compound  space group  case  functional  remark  result  observed
berlinite (AlPO4)  P3121  -0.8% biaxial strain in the (0001) plane  PBEsol  -  strain normal to the (0001) plane 0.187 %  -
MnP-type CoAs  -  +3% isotropic strain within the (001) plane  SevenNet-l3i5 (machine-learned potential)  -  energy relative to the unstrained cell 13.23 meV/atom; mean in-plane stress, positive in tension 5.245 GPa  -
CsCl-type CdLa  Pm-3m  -  r2SCAN  -  volume 30 Å³ per atom  volume = 29.89 Å³/atom (diffraction)
rutile-type RuO₂  -  pressurized to 1.5 GPa  PBEsol  -  density of states within about 0.2 eV of the Fermi level 0.565 states/eV per atom  -
ZrCo₆Ge₆  P6/mmm  +3% biaxial strain parallel to (0001), zero out-of-plane strain  PBE  -  mean distance to the nearest neighbour 2.479 Å; shortest distance from Ge to its first shell of neighbours 2.459 Å; longest distance from Ge to its first shell of neighbours 2.701 Å  -
Pb2Si3  C2/m  -  LDA  doubtful: it includes the strain energy of another functional's geometry  formation energy 0.3 eV per atom  -
PtMoSe4  P3m1  -  LDA  -  formation energy -0.3 eV per atom  -
KNaSe  P4/nmm  -  PBEsol0  -  calculated band gap 3.6 eV  -
NaLiMg₂F₆  Amm2  pressurized to 5 GPa  r2SCAN  -  longest distance from Na to its first shell of neighbours 2.533 Å; change in volume -5.920 %  -
In3GaAl2N6  P3m1  -  PBEsol  -  lattice constant a 3.325 Å; lattice constant c 32.75 Å; density 5.847 g/cm³; mean distance to the nearest neighbour 1.978 Å; shortest distance from Ga to its first shell of neighbours 1.924 Å; longest distance from Ga to its first shell of neighbours 2.010 Å  -
ZnWO4  P2/c  +2% biaxial strain in the (100) plane  PBE0@PBE  -  calculated smallest direct gap 5.286 eV  -
Cd2Al3GaS8  C2  +3% biaxial strain in the (010) plane  r2SCAN  doubtful  hole mass (harmonic mean over directions) 0.984 m_e  -
Ti2VMoSi8  C222  -  PBE  -  volume 14 Å³ per atom  -
cubic BaZrO₃  Pm3̄m  uniaxial strain ε = +1.2% along [111]  PBEsol  -  volume 15 Å³ per atom  unstrained BaZrO3 (Pm-3m): volume = 14.73 Å³/atom (diffraction)
WMoTe4  -  sheet, +0.8% biaxial strain in its plane  PBE  doubtful: the k-points may have missed a band edge, or a crossing of bands  ionization potential 4.8 eV  -
ZnSiN₂  R3m  -  PBEsol  doubtful  static dielectric constant 11  -
LaPbAlTiO6  F-43m  -  PBEsol  doubtful  mean electron effective mass 1.10 electron masses  -
Ba2ZrHfO6  P4/mmm  -  PBEsol  doubtful: it includes the strain energy of another functional's geometry  formation energy -3.4 eV per atom  -
CoNiSi₄  R3̄m  +1% isotropic strain within the (0001) plane  r2SCAN  -  lattice constant a 3.805 Å; lattice constant c 18.39 Å; density 4.969 g/cm³; mean distance to the nearest neighbour 2.296 Å; shortest distance from Ni to its first shell of neighbours 2.335 Å; longest distance from Ni to its first shell of neighbours 2.343 Å  -
anatase TiO2  I41/amd  -  TPSS  -  calculated band gap 2.2 eV  band gap = 3.3 eV (anatase, approximate value)
NbWAl₆  P4/mmm  pressurized to 8 GPa  PET-OMat-S (machine-learned potential)  -  lowest optical phonon at the zone centre (negative if imaginary) 122.6 cm⁻¹  -
ordered WS₀.₂₅Se₁.₇₅  P3m1  uniaxial strain ε = +2.4% along [11̄00]  GFN1-xTB (tight binding)  -  energy relative to the unstrained cell 5.667 meV/atom; uniaxial stress, positive in tension 3.957 GPa  -
MnPd2Al  Fm-3m  on the lattice of MnCu2Al  PBEsol  without LO-TO splitting  highest zone-center phonon frequency 336 cm⁻¹  -
MgPbHfTiO₆  F4̄3m  -  AM05  -  lowest optical phonon at the zone centre (negative if imaginary) -254.2 cm⁻¹  -
Ba2ZrSnO6  P4/mmm  P4/mmm order with 33% unlike pairs  PBEsol  -  calculated band gap 2.4 eV  BaZr0.5Sn0.5O3 (alloy, Pm-3m): band gap = 4.2 eV (UV-vis diffuse reflectance at room temperature)
LiCrRu₂  Fm3̄m  +1% isotropic strain within the (001) plane  r2SCAN  -  calculated band gap 0.0 eV  -
PbZrO₃  P4mm  +2.4% isotropic strain within the (100) plane  PBEsol  -  energy relative to the unstrained cell 10.86 meV/atom; mean in-plane stress, positive in tension 4.826 GPa  -
rutile VO₂  P4₂/mnm  in the ferromagnetic phase  PBEsol  -  net magnetic moment 0.3 μB per atom  -
YScSi2O7  C2  +1.6% biaxial strain in the (100) plane, other dimensions held  GW (G0W0 from PBE)  -  calculated smallest direct gap 7.696 eV  -
fluorite-type PtIn₂  -  -1% isotropic strain within the (001) plane  r2SCAN  -  volume 22 Å³ per atom  unstrained PtIn2 (Fm-3m): volume = 21.37 Å³/atom (diffraction)
NiBr₂  P4₂/mnm  -  rev-vdW-DF2  doubtful: a missing or small moment may come from starting with too little spin, or none  formation energy -0.5 eV per atom  NiBr2 (R-3m): formation enthalpy = -212.1 kJ/mol (298.15 K)
ScNbO₄  P2₁  constrained to the YNbO₄ lattice  PBEsol  -  calculated band gap 2.7 eV  ScNbO4 (P2/c): optical gap = 4.8 eV (from a fit with excitons, not a Tauc plot, at room temperature, by diffuse reflectance, on a powder)